- Ni2Mo3O8 in P63mc: revTPSS V/N 10.9 A^3/atom
- RuO2 in P42/mnm: vdW-DF2 V/N 11.3 A^3/atom [experiment: volume = 10.46 Å³/atom (diffraction)]